DFT results

Calculations on Pb2Bi2Te5 (P-3m1) with r²SCAN+rVV10 yield a bulk modulus B0 of 34 GPa.
With an optimally tuned hybrid with spin-orbit coupling, we obtain for YPaO4 (R-3m) a computed E_gap of 5.3 eV.
Calculations on infinite-layer SrFeO2 (P4/mmm) (transition: Néel) with PBE force theorem, mean field yield a T_N (MFA, magnetic force theorem) of 1060 K.
Calculations on MnRhPb (P4/nmm) with a learned potential, on a structure that the potential relaxed and DFT didn't yield a volume after relaxation with a machine-learning interatomic potential instead of DFT of 18.78 Å3/atom, a ΔEf with both energy and relaxation from an ML potential instead of DFT of -0.136 eV/atom and a MLIP energy above competing phases (MLIP-relaxed structure, no DFT relaxation) of 101 meV/atom.
Experimentally, HfC (Fm-3m) has a shear modulus of 195 GPa (room-temperature experiment of Brown et al. 1966) and a Young's modulus of 460 GPa. Calculations on rock salt HfC with r²SCAN yield a shear modulus of 195 GPa and a modulus of elasticity in tension of 463 GPa.
With r²SCAN, we obtain for YNiPt2 (Cmcm) a computed E_gap of 0.0 eV.
Calculations on MgHf2Ga2 (P4/mbm) with GGA-PBE yield a cell volume per atom of 19 Å3/atom.
With BEEF-vdW against the same mixture, we obtain for Li2BaCdAs2 (P3m1) (compare: mixture) a BEEF-vdW energy relative to the mixture of competing phases of -3 meV/atom.
Calculations on MoMnP2 (P63/mmc) with r²SCAN yield a highest magnetic moment on any atom of 2.70 Bohr magnetons, a magnetic polarization J of 0.00 T, a magnitude of the spin polarisation P at the Fermi energy of 0.0 % and a lowest energy among non-FM spin configurations, referenced to FM of -33 meV per magnetic atom.
Calculations on LiSrCaFeN2 (P42/m) with r²SCAN yield a heat of formation of -0.7 eV/atom.
With r²SCAN, we obtain for shandite Ni3Sn2S2 a heat of formation of -0.4 eV/atom.
Calculations on Sr3N2(CN2)2 (P-1) with r²SCAN yield a highest magnetic moment on any atom of 0.29 Bohr magnetons, a magnetic polarization J of 0.00 T and a lowest energy among non-FM spin configurations, referenced to FM of -89.1 meV per magnetic atom.
With a learned potential, harmonic, on a structure that the potential relaxed and DFT didn't, we obtain for BaSrO2 (P63/mmc) a lowest zone-center optical phonon frequency (MLIP, imaginary shown as negative) of 67 cm^-1, an ω_max(Γ) (MLIP, no LO-TO splitting) of 460 cm^-1, a lowest cell-doubling zone-boundary phonon frequency (MLIP, imaginary modes shown as negative) of 35 cm^-1, a most negative phonon frequency (MLIP, 0 if no imaginary modes) of 0 cm^-1, a highest phonon frequency from a machine-learned interatomic potential of 476 cm^-1 and a first moment of the normalised phonon DOS from a machine-learned potential of 206 cm^-1.
Calculations on Hf9Re4Se (P63/mmc) with r²SCAN yield a cell volume per atom of 20 Å3/atom.
Calculations on Sr2CaBr6 (Pbcn) with r²SCAN+rVV10 yield a signed distance to the hull of all other phases (positive above) of 34 meV/atom.
Calculations on HfMnH3 (Cmcm) with r²SCAN yield a heat of formation of -0.3 eV/atom.